Calculated properties

When In2B2PSb3 in #160 is calculated with PBEsol (remark: without LO-TO splitting), the highest zone-center phonon is 654 cm⁻¹.

When Al4AsSb3 in #115 is calculated with LDA (remark: doubtful: it includes the strain energy of another functional's geometry), the formation energy is -0.20 eV per atom.

When B27-titanium monoboride is calculated with r²SCAN+D3(BJ), the volume is 10.4 Å³ per atom. Experiment gives TiB (Pnma) a volume of 10.67 Å³/atom (diffraction).

When BaMg2SeS2 in Immm is calculated with optB86b-vdW (remark: doubtful: it includes the strain energy of another functional's geometry), the energy of mixing from BaMg2S3 and BaMg2Se3 in the Immm structure is -9.217 meV/atom.